Within r²SCAN, TiIrZnAl in F-43m is found to have a cell volume per atom of 14.3 Å³ per atom.
Within GGA-PBE, Be2(HSO4)2(SO4) in C2 is found to have a ρ_calc of 1.96 g cm⁻³, an energy relative to the most stable decomposition products of 31 meV/atom and a crystal binding energy relative to isolated atoms of 4.62 eV per atom.
MnCr2O8 in P-3 was studied in r²SCAN+U+rVV10, where its enthalpy of formation equals -1.54 eV per atom.
MgInGaTe4 in I-4 was studied in r²SCAN+rVV10, where its enthalpy of formation equals -0.59 eV per atom.
Within r²SCAN+U+rVV10, CoB2O3F2 in Cm is found to have an enthalpy of formation of -2.50 eV per atom.
TlCrSe2 in R3m was studied in HSE, where its largest local moment equals 3.08 Bohr magnetons and its saturation magnetic polarisation Js equals 0.00 T.
TlPbF3 in Pnma was studied in r²SCAN+rVV10, where its B0 equals 31 GPa.
Within GGA-PBE, potassium tetrafluorocuprate(II) in Cmce is found to have a theoretical min. direct gap of 0.87 eV.
cerium monotelluride in Cmcm was studied in GGA-PBE, where its largest local moment equals 1.27 Bohr magnetons, its saturation magnetic polarisation Js equals 0.31 T, its absolute spin polarisation at the Fermi level equals 76 % and its energy by which FM order is favored over the best competing order equals 13 meV per magnetic atom. Measurements on CeTe (Fm-3m) find an ordered moment of 0.3 μB (for Ce).
Within r²SCAN+rVV10, HgTlSi5As3 in P3m1 is found to have a B0 of 36 GPa.
Within HSE, SrBe2F6 in P2 is found to have a theoretical min. direct gap of 9.85 eV and a ρ_calc of 3.16 g cm⁻³.
Within r²SCAN, GdMg4Ag5 in P4/m is found to have a ρ_calc of 6.80 g cm⁻³, an energy relative to the most stable decomposition products of 43 meV/atom, a crystal binding energy relative to isolated atoms of 2.71 eV per atom and a density of states at the Fermi level of 0.38 per eV per atom.